Simulation summary

1. EuGe2-type BaSi₂: DFT-PBEsol (remark: doubtful) mean Fermi speed 5.507 10⁵ m/s
2. W (Im-3m): DFT-PBE electronic density of states near the Fermi level (within about 0.4 eV) 0.468 states/eV per atom
3. IrCo₂Al (Immm, no. 71): PET-OMat-S (machine-learned potential) ΔHf -0.28 eV atom⁻¹
4. BiSb₃STe₅ (Cm, no. 8): PBE0@PBE computed widest DOS gap near the Fermi level EF 0.938 eV, computed E_LUMO − E_HOMO 0.938 eV
5. HfWN₂ (P6̄m2, no. 187): SevenNet-l3i5 (machine-learned potential) (remark: without LO-TO splitting) highest optical phonon frequency at Γ 535 cm^-1
6. FeCo, (110) surface slab, approx. thickness 10 Å, Ru instead of the outermost Co: DFT (r2SCAN) net magnetization 2.21 μ_B/atom
7. Sb₂Te₃, isolated sheet: HSE06@PBE E_vac − E_VBM 5.16 eV
8. InGaSbAs (112̄0) (P3m1, no. 156), 8.6 Å thin film: PET-MAD-S 1.6 (machine-learned potential) surface formation energy 0.34 J/m^2
9. Al3NP2 (C222), Si substituting for N, 1 in 4: DFT-PBEsol computed E_LUMO − E_HOMO 0.000 eV
10. InLiO (P4/mmm), (110) surface, 4.1 Å film: WC electronic density of states near the Fermi level (within about 0.2 eV) 0.227 states/eV per atom
11. HfSeTe (P3m1), sheet, 2 layers: rev-vdW-DF2 work function φ 5.01 eV
12. Hf3ZrS8 (P1): DFT-PBE direction-averaged hole mass mh (harmonic mean) 0.365 m0
13. SrAl₂Si₂, (112̄0) surface slab, approximately 8 Å thick, indexed in the ordered unit cell, with Ca on the outermost Sr sites: DFT-PBE computed smallest direct gap 0.957 eV
14. CsNaAu2 (P4/mmm): DFT-PBE lattice constant a 3.923 Å, c-axis length 8.019 Å, ρ_calc 7.398 g cm⁻³, average distance from each atom to its closest neighbor 3.207 Å, minimum interatomic distance 2.965 Å
15. NbW₂ (100) (Fmmm, no. 69), 8.0 Å thin film: vdW-DF-cx electronic density of states near the Fermi level (within about 0.2 eV) 1.005 states/eV per atom
16. ZrCr₃Al₂C₂ (P3m1, no. 156), point defect Mn_{Cr} (site 1 of 3), site fraction 1/12: DFT-PBEsol ΔE_sub 0.06 eV
17. OsSe₂ (001) (Pa3̄, no. 205), 8.9 Å thin film: PW91 E_vac − E_VBM 4.78 eV
18. Sc₂O₃ (P3̄m1, no. 164): PBEsol0 computed widest DOS gap near the Fermi level EF 5.887 eV, computed E_LUMO − E_HOMO 5.887 eV [measured: Sc2O3 (Ia-3): band gap = 5.7 eV]
19. beta-CuCl: MACE-MPA-0 (machine-learned potential) volume per atom 20.1 Å^3/atom [measured: volume = 21.25 Å³/atom (diffraction)]
20. Al₃GaP₄ (010) (Cm, no. 8), 7.7 Å thin film: DFT-PBEsol E_vac − E_CBM 4.00 eV
21. In₃AlGa₂P₃As₃ (101̄0) (P31m, no. 157), 18.5 Å thin film: HSE06@PBE E_vac − E_VBM 5.12 eV
22. NbWSe₃Te (P3m1, no. 156), point defect Bi_{W}, site fraction 1/4: rVV10 lattice constant a 3.605 Å, c-axis length 13.19 Å, average bond length at the dopant site (6 nearest neighbors) 2.847 Å, per-atom volume change ΔV/V0 5.721 %
23. La₂Ni₂In (101) (P4/mbm, no. 127), 6.9 Å thin film: DFT-PBE work function φ 2.96 eV
24. Al₂GaN₃ (P3m1, no. 156), point defect Cd_{Al} (site 1 of 4), site fraction 1/16: DFT-PBEsol (remark: doubtful) ΔE_sub 5.76 eV